formula & symmetry & system & method & remark & result & expt. \\
\hline
WO$_{2}$ & - & thin (110)-oriented layer, ca. 10 Å thick, outermost oxygen exchanged for sulfur & PBEsol & - & average nearest-neighbor distance 2.002 Å; vertical distance between the top and bottom atoms 11.18 Å; substituent–host NN distance in the slab 2.410 Å & - \\
SiGe & Pmma & - & SCAN & doubtful: it includes the strain energy of another functional's geometry & ΔE$_{f}$ 0.03 eV atom⁻¹ & - \\
NiAs-type AlAs & P63/mmc & (11-20) surface, 9.4 Å film & SCAN & - & average DOS within approximately ±0.4 eV of the Fermi level 0.217 states/eV per atom & - \\
Pb$_{4}$SnS$_{2}$Se$_{3}$ & C2/m & neutral O$_{i}$ defect, 30-atom supercell, referenced to the pure elements & PW91 & doubtful: it includes the strain energy of another functional's geometry & formation energy -0.24 eV & - \\
HfZrSi$_{2}$O$_{8}$ & I$\bar{4}$ & - & MACE-MPA-0+D3(BJ) (machine-learned potential) & - & ΔE$_{f}$ -3.34 eV atom⁻¹ & - \\
AgCuAl & Imm2 & neutral Cu vacancy, 27-atom cell & AM05 & - & average DOS within approximately ±0.4 eV of the Fermi level 0.244 states/eV per atom & - \\
GeSb2Se2Te2 & Cm & - & MACE-MPA-0 (machine-learned potential) & doubtful: it includes the strain energy of another functional's geometry & ΔE$_{f}$ -0.16 eV atom⁻¹ & - \\
YScN2 & P4/mmm & (110) surface, 9.5 Å film & MACE-MPA-0 (machine-learned potential) & - & surface formation energy 1.00 J/m² & - \\
theta-Al$_{2}$O$_{3}$ & - & (001)-oriented surface, 5.5-Å-thick slab & LDA & - & electron affinity χ 4.03 eV & Al2O3 (phase not stated): electron affinity 1.92 eV \\
ScIn$_{2}$AlO$_{6}$ & R3 & Pb$_{Sc}$ defect, substituted fraction x = 1/4 & PBE & doubtful: it includes the strain energy of another functional's geometry & ΔE$_{sub}$ 7.40 eV & - \\
tetragonal SrTiO$_{3}$ & I4/mcm & (100)-oriented surface, 8.3-Å-thick slab & PBE & - & ionization potential 6.07 eV & SrTiO3 (cubic perovskite, Pm-3m): ionisation energy 7.5 eV ((001) face, photoelectron spectroscopy) \\
m-ZrO$_{2}$ & - & (010)-oriented surface, 10.4-Å-thick slab & PBE & doubtful: it includes the strain energy of another functional's geometry & surface formation energy 2.33 J/m² & ZrO2 (monoclinic, P21/c): mean surface energy 1.9 J/m² (surface enthalpy, derived from calorimetric data) \\